Simulation summary

We ran r2SCAN on tetragonal Ge2Si (space group I-4m2, No. 119) (+2% biaxial strain parallel to (110)) (remark: without LO-TO splitting) and found that its highest optical phonon frequency at Γ is 397 1/cm.
We ran PBE+rVV10L on trigonal AlGaN2 (space group P3m1, No. 156) (remark: without LO-TO splitting) and found that its highest optical phonon frequency at Γ is 690 1/cm.
We ran PBEsol on tetragonal LaB2 (space group I4/mmm, No. 139) (constrained to the LaC2 lattice) (remark: without LO-TO splitting) and found that its highest optical phonon frequency at Γ is 1115 1/cm.
We ran PBE on InAlSb2 (space group R3m) (+6.75% shear strain between [11-20] and [0001]) (remark: without LO-TO splitting) and found that its highest optical phonon frequency at Γ is 297 1/cm.
We ran rigid-ion Morse (force field) on orthorhombic Sn2GeSiO8 (space group Cmm2, No. 35) (remark: without LO-TO splitting) and found that its highest optical phonon frequency at Γ is 943 1/cm.
We ran PBE on tetragonal GaIn2As3 (space group I-4m2, No. 119) (-2.4% biaxial strain parallel to (001), zero out-of-plane strain) (remark: without LO-TO splitting) and found that its highest optical phonon frequency at Γ is 250 1/cm.
When orthorhombic CdNaSb (space group Pnma, No. 62) (+0.8% biaxial strain parallel to (001)) is calculated with MACE-MPA-0 (machine-learned potential) (remark: without LO-TO splitting), the highest optical phonon frequency at Γ is 136 1/cm.
When hexagonal TiSiC2 (space group P6_3mc, No. 186) is calculated with MACE-MPA-0 (machine-learned potential) (remark: without LO-TO splitting), the highest optical phonon frequency at Γ is 635 1/cm.
In experiments on unstrained SnO2 (rutile, P42/mnm), the highest zone-centre phonon is 779.5 cm⁻¹ (powder, 80 K, Raman spectroscopy). We ran PBE+D3(BJ) on rutile SnO2 (+0.75% [100]/[001] shear strain) (remark: without LO-TO splitting) and found that its highest optical phonon frequency at Γ is 713 1/cm.
Experiment gives Si (Fd-3m) a highest zone-centre phonon of 520 cm⁻¹ (Raman scattering). When Si is calculated with GFN1-xTB (tight binding) (remark: without LO-TO splitting), the highest optical phonon frequency at Γ is 440 1/cm.
Experimentally, unstrained WMgBa2O6 (Fm-3m) has a highest zone-centre phonon of 812 cm⁻¹ (powder, Raman). When double perovskite WMgBa2O6 (space group Fm-3m, No. 225) (+0.8% biaxial strain parallel to (001)) is calculated with PBEsol (remark: without LO-TO splitting), the highest optical phonon frequency at Γ is 802 1/cm.
When trigonal Zn3Pb3S5Te (space group P3m1, No. 156) is calculated with PET-OMAD-S (machine-learned potential) (remark: without LO-TO splitting), the highest optical phonon frequency at Γ is 313 1/cm.